Calculated properties

PBEsol run on Na2PdF6 in Fm-3m finished: ρ = 3.664 g/cm³, ⟨d_NN⟩ = 2.106 Å, a = 7.846 Å, average distance from the Na site to its 12 nearest neighbors = 2.774 Å
r2SCAN run on ScMn6Sn6 in P6/mmm, spins alternating (10-11) planes finished: density of states N(E) averaged over approximately E_F ± 0.4 eV = 0.653 states/eV per atom, largest single-site spin moment (m_max) = 3.334 μB; vs experimental value: ScMn6Sn6 (P6/mmm): ordered moment = 2.19 μB (for Mn, 2 K, neutron diffraction)
GFN1-xTB (tight binding) run on monoclinic SnGeBi₄Se₈ in C2/m finished: frequency of the lowest Γ-point optical mode (negative values denote imaginary frequencies) = -183.2 1/cm
PBE run on t-ZrO₂, -0.75% (110) biaxial strain finished: frequency of the lowest Γ-point optical mode (negative values denote imaginary frequencies) = 85.53 1/cm, direction-averaged optical dielectric constant = 5.504, polarization-averaged long-wavelength refractive index = 2.346; vs experimental value: ZrO2 (tetragonal, P42/nmc): refractive index = 2.05 (film, visible region, approximate); unstrained ZrO2 (tetragonal, P42/nmc): electronic permittivity = 4.9 (average over directions)
PBE run on tetragonal Ba₂TiPbO₆ in P4/mmm, at 2.5 GPa finished: a = 4.169 Å, lattice constant c = 8.289 Å, ρ = 7.213 g/cm³, ⟨d_NN⟩ = 2.192 Å, smallest first-neighbour distance of lead = 2.084 Å, longest Pb bond length in the first coordination shell = 2.219 Å
PBEsol run on SnPbGe3SiN8 in Pm finished: calculated minimum direct energy gap = 0.618 eV
GW (G0W0 from PBE) run on rhombohedral Li₄NCl in R3̄m, -3% (0001) biaxial strain finished: calculated minimum direct energy gap = 3.348 eV
PBE run on tetragonal TaRu finished: density of states N(E) averaged over approximately E_F ± 0.2 eV = 1.013 states/eV per atom, average v_F = 4.788 10⁵ m/s
RPBE run on orthorhombic Fe₂RuPd in Pmmm finished: net spin moment = 1.19 μ_B/atom
r2SCAN run on Cu2ZnSnS4 in I-4 finished: a = 5.413 Å, lattice constant c = 10.82 Å, ρ = 4.604 g/cm³, ⟨d_NN⟩ = 2.322 Å, smallest first-neighbour distance of sulfur = 2.300 Å, longest S bond length in the first coordination shell = 2.437 Å; vs experimental value: a = 5.428 Å (kesterite), density = 4.56 g/cm³ (kesterite)
AM05 run on HfSiO4 in Ima2, -0.5% uniaxial strain along [100] finished: electron effective mass = 2.30 m_e
MACE-MPA-0 (machine-learned potential) run on rhombohedral Cd₃Ga₂O₆ in R3m, uniaxial strain ∥ [112̄0]: +3% finished: strain energy per atom = 1.344 meV atom⁻¹, σ_uniaxial (tensile > 0) = 0.950 GPa
r2SCAN run on TaNbO5 in P1 finished: calculated minimum direct energy gap = 3.221 eV
rev-vdW-DF2 run on trigonal InScN₂ in P3m1, uniaxial strain ∥ [11̄00]: +1% finished: V/N = 15.3 A^3/atom
MACE-MPA-0 (machine-learned potential) run on orthorhombic CoNiCu₂ in Pmm2, uniaxial strain ∥ [100]: +2% finished: V/N = 11.5 A^3/atom
HSE06 run on monoclinic ScAlO₃ in Cm finished: calculated minimum direct energy gap = 4.925 eV